Simulation summary

1. Cs₂NaZnF₆ (space group Fm-3m): PET-MAD-S 1.6 (machine-learned potential) (remark: without LO-TO splitting) highest-frequency Γ mode without LO–TO splitting 408 cm⁻¹
2. Cu₂CdSnSeSTe₂ (space group Cm): DFT-PBEsol (remark: without LO-TO splitting) highest-frequency Γ mode without LO–TO splitting 285 cm⁻¹
3. AgHg2AlS4 (space group I-42m): DFT-HSE06 (remark: without LO-TO splitting) highest-frequency Γ mode without LO–TO splitting 423 cm⁻¹
4. Mg₂Cd₃Te₅ (space group I-4m2), +1.6% uniaxial strain along [100]: DFT-PBEsol (remark: without LO-TO splitting) highest-frequency Γ mode without LO–TO splitting 271 cm⁻¹
5. In₃GaSb₄ (space group R3m): DFT-PBEsol (remark: without LO-TO splitting) highest-frequency Γ mode without LO–TO splitting 203 cm⁻¹
6. Zr3ScCd4 (space group I4mm), on the lattice of Zr3ScAu4: DFT-r2SCAN (remark: without LO-TO splitting) highest-frequency Γ mode without LO–TO splitting 246 cm⁻¹
7. YAgOS (space group R-3m): DFT-PBEsol (remark: without LO-TO splitting) highest-frequency Γ mode without LO–TO splitting 478 cm⁻¹
8. AlNb2C2 (space group Immm), on the lattice of ZrNb2C2: DFT-HSE06 (remark: without LO-TO splitting) highest-frequency Γ mode without LO–TO splitting 573 cm⁻¹
9. Ra₂Fe₄AsP₃ (space group Amm2): PET-MAD-S 1.6 (machine-learned potential) (remark: without LO-TO splitting) highest-frequency Γ mode without LO–TO splitting 417 cm⁻¹
10. In3AlAs3Sb (space group R3m): vdW-DF2 (remark: without LO-TO splitting) highest-frequency Γ mode without LO–TO splitting 268 cm⁻¹
11. gamma-H4NBr (space group P4/nmm), +1.5% uniaxial strain along [100], other dimensions held: PBEsol+D3 (remark: without LO-TO splitting) highest-frequency Γ mode without LO–TO splitting 3088 cm⁻¹ [measured: unstrained H4NBr (phase II, disordered cubic (CsCl type), P-43m): highest zone-centre phonon = 3135 cm⁻¹ (single crystal, 300 K, F2 N-H stretch (nu3), highest Raman-active fundamental, Raman scattering)]
12. Sn₂TiSe₄Te₂ (space group C2/m), at 3 GPa: rVV10 (remark: without LO-TO splitting) highest-frequency Γ mode without LO–TO splitting 242 cm⁻¹
13. rhombohedral ZnIn₂S₄ (space group R3m), +1.5% biaxial strain in the (0001) plane, other dimensions held: PET-OMAD-S+D3(BJ) (machine-learned potential) (remark: without LO-TO splitting) highest-frequency Γ mode without LO–TO splitting 360 cm⁻¹
14. CaMn₂O₅ (space group Pmmn): PET-OMat-S (machine-learned potential) (remark: without LO-TO splitting) highest-frequency Γ mode without LO–TO splitting 687 cm⁻¹
15. beta-cristobalite SiO₂ (space group I-42d): DFT-HSE06 (remark: without LO-TO splitting) highest-frequency Γ mode without LO–TO splitting 1165 cm⁻¹ [measured: SiO2 (P42/mnm): highest zone-centre phonon = 966.2 cm⁻¹ (Raman)]
16. La₂PtPdP₂ (space group P-6m2), -1% biaxial strain in the (0001) plane: PET-OMat-S (machine-learned potential) (remark: without LO-TO splitting) highest-frequency Γ mode without LO–TO splitting 275 cm⁻¹